Calculated properties

HISS run on La4O in Pm-3m, -2.4% isotropic strain within the (110) plane finished: density of states N(E) averaged over approximately E_F ± 0.2 eV = 0.936 states/eV per atom, strain energy = 8.804 meV/atom, direction-averaged in-plane stress σ_ip (positive for tension) = -2.223 GPa
r2SCAN+rVV10 run on TiPt2In in Fm-3m, lattice fixed to that of TiNi2In finished: density of states N(E) averaged over approximately E_F ± 0.2 eV = 0.664 states/eV per atom, avg. Fermi velocity v_F = 4.352 10⁵ m/s
r2SCAN+rVV10 run on LaNiRuSn2 in I-4m2 finished: density of states N(E) averaged over approximately E_F ± 0.2 eV = 0.692 states/eV per atom
DFT-HSE06 run on NiCo2Si2 in P3m1 finished: density of states N(E) averaged over approximately E_F ± 0.2 eV = 0.249 states/eV per atom, Voigt–Reuss–Hill shear modulus = 91.21 GPa, Young's modulus (Voigt–Reuss–Hill average) = 240.3 GPa, elastic constant C11 = 368.0 GPa, elastic constant C12 = 211.3 GPa, elastic constant C13 = 90.23 GPa
HISS run on Zr2VC3 in Immm, lattice fixed to that of Zr2TiC3 finished: density of states N(E) averaged over approximately E_F ± 0.2 eV = 0.256 states/eV per atom
optB88-vdW run on NbWMo2 in Imm2 finished: density of states N(E) averaged over approximately E_F ± 0.2 eV = 0.493 states/eV per atom, avg. Fermi velocity v_F = 7.307 10⁵ m/s
DFT-PBEsol run on TiTaAlC in P-6m2 finished: density of states N(E) averaged over approximately E_F ± 0.2 eV = 0.346 states/eV per atom
DFT (LDA) run on In4PSb3 in R3m finished: density of states N(E) averaged over approximately E_F ± 0.2 eV = 0.050 states/eV per atom
WC run on ScAg2In4 in P4/mmm finished: density of states N(E) averaged over approximately E_F ± 0.2 eV = 0.409 states/eV per atom
DFT (LDA) run on CdPbSe2 in P4/mmm finished: density of states N(E) averaged over approximately E_F ± 0.2 eV = 0.188 states/eV per atom, avg. Fermi velocity v_F = 6.112 10⁵ m/s
WC run on hexagonal close-packed Ti, +1.5% isotropic strain within the (10-10) plane finished: density of states N(E) averaged over approximately E_F ± 0.2 eV = 1.169 states/eV per atom, avg. Fermi velocity v_F = 2.667 10⁵ m/s, Drude plasma energy ħω_p averaged over directions = 3.872 eV, ρ × λ (directional average) = 11.30 10⁻¹⁶ Ω m², strain energy = 4.056 meV/atom, direction-averaged in-plane stress σ_ip (positive for tension) = 2.542 GPa; vs measured: unstrained Ti (P63/mmc): plasma energy = 2.52 eV (Drude fit by eye to infrared optical constants)
HISS run on Ti2PtAu in P4/mmm finished: density of states N(E) averaged over approximately E_F ± 0.2 eV = 0.759 states/eV per atom, avg. Fermi velocity v_F = 5.139 10⁵ m/s
DFT-PBEsol run on Hf2LiIn in P4/mmm finished: density of states N(E) averaged over approximately E_F ± 0.2 eV = 0.457 states/eV per atom, avg. Fermi velocity v_F = 3.191 10⁵ m/s, Voigt–Reuss–Hill shear modulus = 38.32 GPa, Young's modulus (Voigt–Reuss–Hill average) = 100.9 GPa, elastic constant C11 = 116.4 GPa, elastic constant C12 = 70.48 GPa
HSE12s+SOC run on MgPtPdSn in Pmmm finished: density of states N(E) averaged over approximately E_F ± 0.2 eV = 0.298 states/eV per atom, avg. Fermi velocity v_F = 9.974 10⁵ m/s
DFT-r2SCAN run on Ca2HgNAs in P4/mmm, lattice fixed to that of Ca2HgNSb finished: density of states N(E) averaged over approximately E_F ± 0.2 eV = 0.270 states/eV per atom
DFT-PBEsol run on MoP in Cmcm finished: density of states N(E) averaged over approximately E_F ± 0.2 eV = 0.592 states/eV per atom, avg. Fermi velocity v_F = 5.055 10⁵ m/s
DFT-PBEsol run on HfNb2N in P4/nmm finished: density of states N(E) averaged over approximately E_F ± 0.2 eV = 0.790 states/eV per atom, Voigt–Reuss–Hill shear modulus = 64.81 GPa, Young's modulus (Voigt–Reuss–Hill average) = 176.3 GPa, elastic constant C11 = 290.0 GPa, elastic constant C12 = 166.6 GPa, elastic constant C13 = 163.3 GPa
SCAN run on V4GaSn in P4/mmm finished: density of states N(E) averaged over approximately E_F ± 0.2 eV = 0.581 states/eV per atom
DFT-PBEsol run on In4SnSb in P4/mmm finished: density of states N(E) averaged over approximately E_F ± 0.2 eV = 0.472 states/eV per atom, elastic constant C11 = 46.66 GPa, elastic constant C12 = 51.63 GPa, elastic constant C13 = 47.79 GPa, elastic constant C33 = 53.45 GPa, elastic constant C44 = 6.06 GPa
DFT (LDA) run on Mo7Ir in Pm-3, lattice fixed to that of Ta7Ir (remark: doubtful) finished: density of states N(E) averaged over approximately E_F ± 0.2 eV = 0.836 states/eV per atom
r2SCAN+SOC run on LaTi3 in P-6m2 finished: density of states N(E) averaged over approximately E_F ± 0.2 eV = 1.096 states/eV per atom
HISS run on Nb5Fe in P4/mmm, +1.6% isotropic strain within the (001) plane finished: density of states N(E) averaged over approximately E_F ± 0.2 eV = 0.758 states/eV per atom, spin polarization near the Fermi level = 9.02 %, maximum local spin moment = 2.945 Bohr magnetons, strain energy = 5.738 meV/atom, direction-averaged in-plane stress σ_ip (positive for tension) = 3.103 GPa
rev-vdW-DF2 run on InAl2P3 in Immm, lattice fixed to that of GaAl2P3 finished: density of states N(E) averaged over approximately E_F ± 0.2 eV = 0.409 states/eV per atom
DFT-HSE06 run on HfPdAgAl in F-43m, 20 GPa finished: density of states N(E) averaged over approximately E_F ± 0.2 eV = 0.260 states/eV per atom, avg. Fermi velocity v_F = 6.615 10⁵ m/s